Calculated properties

formula & space group & case & method & remark & result & experimental value \\
\hline
ScSe2 & - & Y substituting for Sc in a sheet, 1 in 12 & r2SCAN meta-GGA & - & theoretical maximum gap around the Fermi energy 1.972 eV; theoretical ε(lowest unoccupied) − ε(highest occupied) 1.972 eV & - \\
MgGeAs2 & I-42d & - & DD-RSH-CAM & - & theoretical maximum gap around the Fermi energy 1.573 eV; theoretical ε(lowest unoccupied) − ε(highest occupied) 1.573 eV & - \\
Ga3AlP4 & P-1 & neutral Al vacancy, 32-atom cell & B3PW91 & doubtful: a missing or small moment may come from starting with too little spin, or none & theoretical maximum gap around the Fermi energy 0.337 eV; theoretical ε(lowest unoccupied) − ε(highest occupied) 0.000 eV; total spin magnetic moment of the cell 0.000 μB; largest local magnetic moment (spin contribution) 0.000 μB & - \\
Sc$_2$S$_3$ & Fddd & ruthenium at the scandium position (site 2 of 2), 1 out of 16 & HISS & doubtful & theoretical maximum gap around the Fermi energy 2.167 eV & undoped Sc2S3 (Fddd): band gap = 2.8 eV \\
Na$_4$Ag$_2$PSb & Amm2 & neutral sodium antisite on the silver site, 32-atom supercell & GGA-PBEsol & - & theoretical maximum gap around the Fermi energy 0.299 eV; theoretical ε(lowest unoccupied) − ε(highest occupied) 0.299 eV & - \\
CaGa$_2$O$_4$ & Fd-3m & sodium at the calcium position, 1 out of 4 & RS-DDH & - & theoretical maximum gap around the Fermi energy 3.661 eV; theoretical ε(lowest unoccupied) − ε(highest occupied) 0.000 eV; total spin magnetic moment of the cell 1 μB; largest local magnetic moment (spin contribution) 0.249 μB & - \\
SrSnF$_6$ & R-3 & neutral strontium-site vacancy, 32-atom supercell & GGA-PBEsol & - & theoretical maximum gap around the Fermi energy 5.603 eV; theoretical ε(lowest unoccupied) − ε(highest occupied) 0.000 eV & - \\
CdHgZn$_2$S$_4$ & P-42m & neutral mercury-site vacancy, 32-atom supercell & HSE06 hybrid DFT & doubtful: a hybrid seldom loses a moment, so this one has probably kept a false state from its start & theoretical maximum gap around the Fermi energy 2.107 eV; theoretical ε(lowest unoccupied) − ε(highest occupied) 0.000 eV; total spin magnetic moment of the cell 0.000 μB; largest local magnetic moment (spin contribution) 0.000 μB & - \\
Bi$_2$Ti$_4$O$_{11}$ & P-1 & phosphorus at the oxygen position (site 5 of 6), 1 out of 22 & DSH & - & theoretical maximum gap around the Fermi energy 1.789 eV; theoretical ε(lowest unoccupied) − ε(highest occupied) 1.789 eV; total spin magnetic moment of the cell 1 μB; largest local magnetic moment (spin contribution) 0.308 μB & undoped Bi2Ti4O11 (monoclinic, C2/c): optical gap = 3.24 eV (powder, UV-Vis diffuse reflectance) \\
Ga$_3$AlN$_4$ & I-42m & neutral aluminum antisite on the gallium site (site 1 of 2), 32-atom supercell & DD-r2SCANH & - & theoretical maximum gap around the Fermi energy 4.213 eV; theoretical ε(lowest unoccupied) − ε(highest occupied) 4.213 eV & Ga3AlN4 (alloy, P63mc): band gap = 3.95 eV (film, 106 nm, 300 K, spectroscopic ellipsometry) \\
NaMnGe$_2$O$_6$ & C2/c & - & HSE06 hybrid DFT & - & theoretical maximum gap around the Fermi energy 2.785 eV; theoretical ε(lowest unoccupied) − ε(highest occupied) 2.785 eV; largest local magnetic moment (spin contribution) 3.493 μB & ordered moment = 1.92 μB (for Mn, 3 K, neutron powder diffraction) \\
SrTaNO2 & I4cm & neutral O vacancy, 40-atom cell & HSE06 hybrid DFT & - & theoretical maximum gap around the Fermi energy 1.616 eV; theoretical ε(lowest unoccupied) − ε(highest occupied) 0.999 eV & undoped SrTaNO2 (I4/mcm): optical gap = 2.1 eV (powder, diffuse reflectance onset) \\
tetragonal PbO & - & nickel at the lead position, 1 out of 16 & HSE06 hybrid DFT & - & theoretical maximum gap around the Fermi energy 2.164 eV; theoretical ε(lowest unoccupied) − ε(highest occupied) 2.164 eV & undoped PbO (tetragonal, P4/nmm): band gap = 1.9 eV (indirect) \\
PbHgZn$_2$Te$_4$ & Pmm2 & neutral tellurium self-interstitial, 32-atom supercell & EV93 & - & theoretical maximum gap around the Fermi energy 1.113 eV; theoretical ε(lowest unoccupied) − ε(highest occupied) 1.113 eV & - \\
InPS$_2$Se$_2$ & P1 & - & DD-r2SCANH & - & theoretical maximum gap around the Fermi energy 3.364 eV; theoretical ε(lowest unoccupied) − ε(highest occupied) 3.364 eV & - \\
Hf4TiS4Se6 & P3m1 & neutral Hf vacancy (site 3 of 4), 45-atom cell & HSE03+SOC & - & theoretical maximum gap around the Fermi energy 0.225 eV; theoretical ε(lowest unoccupied) − ε(highest occupied) 0.225 eV & - \\